Simulation summary

Task: estimate the r2SCAN result for CaBiVO5 (P21/c).
Answer: magnitude of CQ(Bi) 683 MHz, highest nuclear quadrupole resonance frequency of bismuth 113 MHz, EFG Vzz (V) 1.88 ×10²¹ V/m², V-site field-gradient asymmetry parameter 0.86, magnitude of CQ(V) 2.36 MHz and highest nuclear quadrupole resonance frequency of vanadium 0.467 MHz

Task: estimate the r2SCAN result for YTiAl4 (F-43m, cubic).
Answer: local magnetic moment on Y 0.04 Bohr magnetons, local magnetic moment on Ti 1.03 Bohr magnetons and local magnetic moment on Al -0.05 Bohr magnetons

Task: estimate the r²SCAN+U shifted to the HSE06 gap result for Sr2PbNiO5 (Cmc2_1, orthorhombic).
Answer: theoretical absorption threshold measured from the band-gap energy 0.24 eV, photon energy at which the direct absorption coefficient reaches 10 μm⁻¹ 3.34 eV, direct contribution to the absorption coefficient at 589 nm 1.3 per μm and photovoltaic efficiency limit of a 0.5 μm film from direct optical transitions 22.3 %

Q: What does r2SCAN give for Y8PdCu2 (C2/m, monoclinic)?
A: The plasma frequency is 2.04 eV, the r.m.s. Fermi speed is 2.23 ×10⁵ m/s, the resistivity–mean free path product (ρλ) is 27.7 ×10⁻¹⁶ Ω m², the smallest intraband plasma frequency is 1.91 eV, the maximum Drude plasma frequency is 2.24 eV and the resistivity–mean free path product along the best axis is 24.8 ×10⁻¹⁶ Ω m².

Task: estimate the r2SCAN result for Sr2LaTaO6 (C2/m, monoclinic).
Answer: bulk modulus K 134 GPa

Task: estimate the r2SCAN result for Au2CuAl (C2/m, monoclinic).
Answer: real permittivity ε′ at 633 nm -9.8 and imaginary permittivity ε″ at 633 nm 11

Experimentally, ZrPd (Cm) has a formation enthalpy of -122.6 kJ/mol (high-temperature mixing calorimetry at 1400 K).
Task: estimate the r2SCAN result for B19 ZrPd.
Answer: enthalpy of formation -0.62 eV/atom

Task: estimate the r²SCAN+rVV10 result for As2SeS2 (R-3m).
Answer: slope of Eg versus pressure -31.3 meV/GPa, theoretical volumetric deformation potential of the energy gap 1.06 eV, theoretical dE_g^dir/d ln V 3.16 eV and bulk modulus B 34.0 GPa

Task: estimate the r²SCAN+rVV10 result for Ba5GeO4Br6 (C2/c, monoclinic).
Answer: average Bader volume of Ba 26.2 Å³, average Bader volume of Ge 8.3 Å³, average Bader volume of O 17.1 Å³ and average Bader volume of Br 37.9 Å³

Q: What does HSE06 give for KAg2VBr6 (P1, triclinic)?
A: The theoretical energy band gap is 1.69 eV.

Q: What does r2SCAN give for BaRhAl6 (P4/mmm, tetragonal)?
A: The 400–700 nm absorption cross section per volume of a sphere in water in the small-particle limit is 17 μm²/μm³ and the 700–1350 nm absorption cross section per volume of a sphere in water in the small-particle limit is 5.9 μm²/μm³.

Task: estimate the r²SCAN+rVV10 shifted to the HSE06 gap result for BaSr2Sb2 (P-3m1, trigonal).
Answer: long-wavelength limit of the optical refractive index n∞ 2.66, high-frequency relative permittivity 7.10, RI at 589 nm 3.40, Δn (long-wavelength limit) 0.035, Δn at 589 nm 0.082 and photon energy at which the direct absorption coefficient reaches 1 μm⁻¹ 2.13 eV

Q: What does r²SCAN+rVV10 give for Ba4PdP2 (I-42d, tetragonal)?
A: The mean Bader charge on barium atoms is 1.25 e, the mean Bader charge on palladium atoms is -1.31 e and the mean Bader charge on phosphorus atoms is -1.84 e.

Task: estimate the r2SCAN result for LaPd5Au2 (I4/mmm, tetragonal).
Answer: La 5d partial density of states at the Fermi level per eV per La atom 0.28, La 4f partial density of states at the Fermi level per eV per La atom 0.023, Pd 4d partial density of states at the Fermi level per eV per Pd atom 0.11 and Au 5d partial density of states at the Fermi level per eV per Au atom 0.11

Task: estimate the r2SCAN result for Sc3CoGe2 (Pnma, orthorhombic).
Answer: average volume per atom 18.3 Å³ per atom

Q: What does r2SCAN give for TaAuAl (P4/nmm, tetragonal)?
A: The plasma frequency is 4.64 eV, the r.m.s. Fermi speed is 5.70 ×10⁵ m/s, the resistivity–mean free path product (ρλ) is 13.8 ×10⁻¹⁶ Ω m², the smallest intraband plasma frequency is 2.90 eV, the maximum Drude plasma frequency is 5.30 eV and the resistivity–mean free path product along the best axis is 10.8 ×10⁻¹⁶ Ω m².

Q: What does r²SCAN+rVV10 give for RbFeS2 (C2/c, monoclinic)?
A: The EFG Vzz (Rb) is 2.09 ×10²¹ V/m², the Rb-site field-gradient asymmetry parameter is 0.57, the magnitude of CQ(Rb) is 6.75 MHz, the highest nuclear quadrupole resonance frequency of rubidium is 3.55 MHz, the EFG Vzz (Fe) is -2.03 ×10²¹ V/m² and the Fe-site field-gradient asymmetry parameter is 0.42.

Q: What does r2SCAN give for Ti5Ru6Al (Immm, orthorhombic) (remark: metallic, and in good metals electrons carry most of the heat)?
A: The Pugh's ductility index (B/G) is 1.96, the longitudinal sound velocity is 6.74 km s⁻¹, the transverse acoustic velocity is 3.72 km s⁻¹, the Debye velocity is 4.14 km s⁻¹, the Debye temperature (ΘD) is 509 K and the κ_min is 1.3 W m⁻¹ K⁻¹.

Q: What does r2SCAN give for ZrAlSi (Cmcm, orthorhombic)?
A: The imaginary dielectric function ε2 (interband only) at 0.5 eV is 60, the imaginary dielectric function ε2 (interband only) at 0.75 eV is 30, the imaginary dielectric function ε2 (interband only) at 1 eV is 24, the imaginary dielectric function ε2 (interband only) at 1.25 eV is 22, the imaginary dielectric function ε2 (interband only) at 1.5 eV is 23 and the imaginary dielectric function ε2 (interband only) at 2 eV is 25.

Experimentally, Mg2FeO3 (phase not stated) has a refractive index of 1.95 (at 589 nm).
Q: What does r²SCAN+U shifted to the HSE06 gap give for Mg2FeO3 (Cm)?
A: The index of refraction at 589 nm almost perpendicular to the ab-plane is 1.89, the refractive index nb at 589 nm is 1.90 and the refractive index n at 8° from [100] (λ = 589 nm) is 1.92.

Task: estimate the r²SCAN+rVV10 result for K2RaSnPo4 (I-42m).
Answer: EFG Vzz (K) -1.41 ×10²¹ V/m², K-site field-gradient asymmetry parameter 0.47, magnitude of CQ(K) 2.05 MHz, highest nuclear quadrupole resonance frequency of potassium 1.06 MHz, EFG Vzz (Ra) -15.6 ×10²¹ V/m² and Ra-site field-gradient asymmetry parameter 0.00

Q: What does r2SCAN give for NbNi4Al (C2/m, monoclinic)?
A: The reflectance at a wavelength of 450 nm is 55 %, the reflectance at a wavelength of 550 nm is 48 %, the reflectance at a wavelength of 633 nm is 47 % and the reflectance at a wavelength of 650 nm is 46 %.

Q: What does r2SCAN give for Pt5InGa (P4/mmm, tetragonal)?
A: The N(EF) is 0.63 per eV per atom.

Q: What does r²SCAN+rVV10 shifted to the HSE06 gap give for Cs3Nb2Br9 (P6_3/mmc, hexagonal)?
A: The ordinary-ray index of refraction at a wavelength of 589 nm is 1.99 and the refractive index for 589 nm light polarised parallel to the c-axis is 1.90.